Simulation summary

Task: estimate the r2SCAN result for rhombohedral Ge1 S2 Sc2 Te2 (R3m, rhombohedral).
Answer: DOS within ~0.2 eV of E_F 0.683 states/eV per atom

Task: estimate the rev-vdW-DF2 result for orthorhombic F1 N1 Sn2 (Pmn2₁, orthorhombic) (ε_[100] = -3%, uniaxial) (remark: doubtful: the gap is so narrow that the bands may be inverted).
Answer: hole effective mass m_h* harmonically averaged over directions 0.364 m0

Q: What does PBE0 give for tetragonal O6 Sr2 Ti1 Zr1 (P4/mmm, tetragonal) (at a pressure of 15 GPa)?
A: The calculated direct band gap is 4.879 eV.

Q: What does r2SCAN give for rhombohedral C1 Cr1 Si1 Ti1 (R3m, rhombohedral) (constrained to the TiMoCSi lattice)?
A: The DOS within ~0.2 eV of E_F is 0.836 states/eV per atom and the average Fermi velocity is 2.478 10⁵ m/s.

Q: What does r2SCAN give for antiperovskite Sc₃SnC?
A: The DOS within ~0.2 eV of E_F is 0.480 states/eV per atom.

Task: estimate the PBEsol result for monoclinic In₂Ge₂O₇ (ε_[010] = +1%, uniaxial).
Answer: V/N 13.1 Å^3/atom
Experiment gives unstrained In2Ge2O7 (C2/m) a volume of 12.54 Å³/atom (diffraction).

Task: estimate the PBE+U result for orthorhombic Cd2 Cr1 O4 (Pbam, orthorhombic).
Answer: lattice parameter along the a axis 5.514 Å, lattice parameter b 9.959 Å and length of lattice vector c 3.090 Å

Task: estimate the vdW-DF2 result for monoclinic Cr1 Mo3 O12 (Pm, monoclinic) (ε_[010] = -1%, uniaxial).
Answer: calculated band gap E_g 1.09 eV